{"compound": "Hf4Os2Al3In3", "space_group": "No. 164", "system": "m/n superlattice, m = 2, n = 2", "method": "r²SCAN", "ρ_calc [g/cc]": 11.51, "average nearest-neighbor distance [Å]": 2.768, "lattice parameter a [Å]": 5.391, "c lattice constant [Å]": 17.43, "average nearest-neighbor distance around Al (CN = 6) [Å]": 2.659, "average nearest-neighbor distance around In (CN = 6) [Å]": 2.722}
{"compound": "La2PdPtGa2N2", "space_group": "No. 115", "system": "m/n superlattice, m = 1, n = 1", "method": "HSE06", "remark": "doubtful: it includes the strain energy of another functional's geometry", "formation enthalpy [eV/atom]": -1.1}
{"compound": "Y2Cr2In", "space_group": "Cmmm", "method": "PBEsol+DMFT", "maximum long-time d-shell magnetic moment in the paramagnetic phase [Bohr magnetons]": 0.535, "max. instantaneous d moment [Bohr magnetons]": 2.156, "quasiparticle mass renormalization": 1.316}
{"compound": "3R-WSe2", "method": "GFN1-xTB (tight binding)", "remark": "doubtful: it relaxed to a cell whose proportions differ from the given one's by over 8%", "volume per atom [A^3/atom]": 19, "lab value": "WSe2 (P63/mmc): volume = 20.26 Å³/atom (diffraction)"}
{"compound": "Sr3Ca3SeTeS4", "space_group": "C2", "system": "2 + 2 superlattice", "method": "GGA-PBEsol", "remark": "doubtful", "average electron effective mass [m_e]": 0.39}
{"compound": "Ge2SnPbC2", "space_group": "No. 25", "system": "m/n superlattice, m = 2, n = 2", "method": "HSE06", "calculated bandgap [eV]": 0.0}
{"compound": "Re2S2TeSe", "space_group": "No. 115", "system": "m/n superlattice, m = 2, n = 2", "method": "r²SCAN", "remark": "doubtful: the gap is so narrow that the bands may be inverted", "hole eff. mass (directional harmonic avg.) [m_e]": 0.447}
{"compound": "TiVB2", "space_group": "P21/c", "system": "2 + 2 superlattice", "method": "MACE-MPA-0 (machine-learned potential)", "formation enthalpy [eV/atom]": -0.8}
{"compound": "Co8FeAg", "space_group": "No. 10", "system": "m/n superlattice, m = 1, n = 1", "method": "MACE-MPA-0 (machine-learned potential)", "formation enthalpy [eV/atom]": 0.2}
{"compound": "AgCuAuI2Br2", "space_group": "C2", "system": "1 + 1 superlattice", "method": "r²SCAN", "N(E) within ~0.4 eV of EF [states/eV per atom]": 0.822}
{"compound": "CoInSn", "space_group": "No. 127", "system": "m/n superlattice, m = 1, n = 1", "method": "HSE06", "calculated bandgap [eV]": 0.0}
{"compound": "Ba2Cu2BiAs", "space_group": "No. 164", "system": "m/n superlattice, m = 2, n = 2", "method": "r²SCAN", "formation enthalpy [eV/atom]": -0.8}
{"compound": "Lu", "space_group": "P63/mmc", "method": "GGA-PBEsol", "volume per atom [A^3/atom]": 28, "lab value": "volume = 29.50 Å³/atom (diffraction)"}
{"compound": "ScGaN2", "space_group": "No. 26", "method": "GGA-PBEsol", "formation enthalpy [eV/atom]": -1.1}
{"compound": "TaCoNiAl", "space_group": "No. 156", "system": "m/n superlattice, m = 3, n = 3", "method": "PET-OMat-S (machine-learned potential)", "compression modulus [GPa]": 195}
{"compound": "Ti2W4MnCo", "space_group": "No. 115", "system": "m/n superlattice, m = 1, n = 1", "method": "MACE-MPA-0 (machine-learned potential)", "θD from elastic constants [K]": 326.2}
{"compound": "Ni6SiGe", "space_group": "No. 225", "system": "m/n superlattice, m = 1, n = 1", "method": "GGA-PBEsol", "volume per atom [A^3/atom]": 11}
{"compound": "ErPdAsP", "space_group": "No. 129", "method": "HSE06", "total magnetic moment per atom [μB per atom]": 0.6}
{"compound": "NbSeS", "space_group": "C2/m", "method": "rMS-RPBEl", "N(E) within ~0.4 eV of EF [states/eV per atom]": 0.520}
{"compound": "BaPtGaGe2", "space_group": "No. 107", "method": "MACE-MPA-0 (machine-learned potential)", "compression modulus [GPa]": 68}
{"compound": "Ta3Zn", "space_group": "No. 223", "method": "r²SCAN", "volume per atom [A^3/atom]": 17}
{"compound": "TiCoB3", "space_group": "Cmcm", "method": "HSE06", "remark": "doubtful: it includes the strain energy of another functional's geometry", "formation enthalpy [eV/atom]": -0.7}
{"compound": "VSe2", "space_group": "No. 164", "method": "rev-vdW-DF2", "total magnetic moment per atom [μB per atom]": 0.2}
{"compound": "ZrTiMn2Co2", "space_group": "No. 115", "system": "m/n superlattice, m = 2, n = 2", "method": "WC", "total magnetic moment per atom [μB per atom]": 0.4}